Lattice constant a: calculated and measured

### WGe2 (I4/mmm)
| source | value | notes |
|---|---|---|
| expt. | 3.32 Å | β, MoSi2 type, synthesised at high pressure |
| expt. | 3.337 Å | MoSi2 type, W-rich limit of homogeneity range, quenched from 77 kbar synthesis, X-ray powder diffraction |
| LDA | 3.283 Å | calculated |
| r2SCAN+D3(BJ) | 3.308 Å | calculated |
| r²SCAN | 3.323 Å | calculated |
| PBEsol | 3.306 Å | calculated |
| PBE+D3(BJ) | 3.309 Å | calculated |
| PBE | 3.342 Å | calculated |

### bcc Hf
| source | value | notes |
|---|---|---|
| expt. | 3.61 Å | β, bcc, above 1995 C |
| expt. | 3.62 Å | β, cubic, high-temperature phase, stable above 2033 K |
| expt. | 3.615 Å | β, A2 (bcc), high-temperature phase |
| r²SCAN | 3.538 Å | calculated |
| PBEsol | 3.489 Å | calculated |
| PBE | 3.54 Å | calculated |

### Ba (Im-3m)
| source | value | notes |
|---|---|---|
| expt. | 5.025 Å | cI2 |
| expt. | 5.019 Å | cubic |
| expt. | 5.015 Å | bcc |
| PBE | 5.019 Å | calculated |
| r²SCAN | 5.067 Å | calculated |
| revPBE | 5.118 Å | calculated |
| LDA | 4.757 Å | calculated |
| r2SCAN0 | 5.139 Å | calculated |
| PBEsol | 4.881 Å | calculated |
| PBE0 | 5.121 Å | calculated |
| optB86b-vdW | 4.893 Å | calculated |

### CeVO3 (Pm-3m)
| source | value | notes |
|---|---|---|
| expt. | 3.9 Å | diffraction |
| PBEsol | 3.811 Å | calculated |

### Heusler TiCo2Ge
| source | value | notes |
|---|---|---|
| expt. | 5.807 Å | - |
| r²SCAN | 5.804 Å | calculated |
| PBEsol | 5.765 Å | calculated |

### TaMoN (P4/nmm)
| source | value | notes |
|---|---|---|
| expt. | 3.081 Å | diffraction |
| PBEsol | 3.068 Å | calculated |
| r²SCAN | 3.077 Å | calculated |
| PBE | 3.094 Å | calculated |

### YbOCl (R-3m)
| source | value | notes |
|---|---|---|
| expt. | 3.726 Å | SmSI type |
| expt. | 3.725 Å | powder, X-ray diffraction |
| expt. | 3.723 Å | powder X-ray diffraction |
| HSE06+D3 | 3.684 Å | calculated |

### NdCo12B6 (R-3m)
| source | value | notes |
|---|---|---|
| expt. | 9.502 Å | SrNi12B6 type, 298 K |
| expt. | 9.489 Å | SrNi12B6 type, 298 K |
| expt. | 9.493 Å | SrNi12B6 type, 298 K |
| PBE | 9.419 Å | calculated |

### TlCrS2 (R3m)
| source | value | notes |
|---|---|---|
| expt. | 3.538 Å | - |
| PBE | 3.556 Å | calculated |

### In (I4/mmm)
| source | value | notes |
|---|---|---|
| expt. | 3.25 Å | tetragonal, 298 K |
| expt. | 3.251 Å | tetragonal, 298 K, body-centred cell |
| expt. | 4.594 Å | A6, 293 K |
| PBE | 3.462 Å | calculated |
| LDA | 3.165 Å | calculated |
| PBE0 | 3.296 Å | calculated |
| SCAN | 3.157 Å | calculated |
| PBEsol | 3.807 Å | calculated |
| LAK | 3.308 Å | calculated |
| r²SCAN | 3.286 Å | calculated |
| HSE06 | 3.313 Å | calculated |

### cubic SrHfO3 (Pm-3m)
| source | value | notes |
|---|---|---|
| expt. | 4.08 Å | E2_1 (perovskite type) |
| PBEsol | 4.096 Å | calculated |
| r²SCAN | 4.106 Å | calculated |
| PBE | 4.139 Å | calculated |
| LDA | 4.064 Å | calculated |

### Tl6SI4 (P4/mnc)
| source | value | notes |
|---|---|---|
| expt. | 9.176 Å | 293 K, diffraction |
| r²SCAN | 9.333 Å | calculated |
| LDA | 8.828 Å | calculated |
| PBEsol | 9.054 Å | calculated |
| PBE0 | 9.46 Å | calculated |
| HSE06 | 9.475 Å | calculated |
| PBE | 9.56 Å | calculated |
| rVV10 | 9.254 Å | calculated |
| BEEF-vdW | 9.771 Å | calculated |